We ran r2SCAN+D3(BJ) on Y2Rh3Si (space group R-3m) and found that its N(E) within ~0.4 eV of EF is 0.475 states/eV per atom.
We ran DFT-PBEsol on the neutral N vacancy (4-fold site) in Li4Sr3Ge2N6 (space group C2/m) (45-atom cell, from the pure elements) and found that its E_f is 2.86 eV.
When a (110) slab of Sr3Au2Sn (space group P4/mmm) (10.7 Å film) is calculated with HSE12 (remark: doubtful: it includes the strain energy of another functional's geometry), the surface energy per unit area is 0.52 J/m2.
We ran r2SCAN+rVV10 on substitutional Sb on the Mo site (site 2 of 3) in TaMo3Se6Te2 (space group P3m1) (1 in 9) and found that its substitution energy is 3.71 eV.
When a (100) slab of RhPt5 (space group Cmmm) (7.8 Å film) is calculated with HSE12, the N(E) within ~0.2 eV of EF is 0.853 states/eV per atom.
When ScZr4Se8 (space group R-3m) is calculated with optB86b-vdW, the N(E) within ~0.4 eV of EF is 0.442 states/eV per atom.
We ran HSE06@PBE on a two-dimensional crystal of γ-indium monoselenide (space group R3m) (1 layer) and found that its E_vac − E_CBM is 4.09 eV. As measured, InSe (layered, R3m) has an electron affinity of 4.45 eV (few layers).
We ran DFT-PBEsol on Bi4Se4ICl3 (space group Pm) and found that its CBM effective mass is 0.33 m_e.
We ran MS-PBEl on TaV2Ni6Zn3 (space group Cmmm) and found that its formation energy is -0.24 eV per atom.
When Nb5W3 (space group P4/mmm) is calculated with DFT-PBEsol, the N(E) within ~0.4 eV of EF is 0.894 states/eV per atom.
When Ir5Rh (space group Amm2) is calculated with DFT-r2SCAN, the N(E) within ~0.2 eV of EF is 1.187 states/eV per atom.
When a (110) slab of CsRb4Br5 (space group I4/mmm) (6.9 Å film) is calculated with vdW-DF-C09, the E_vac − E_CBM is 0.95 eV.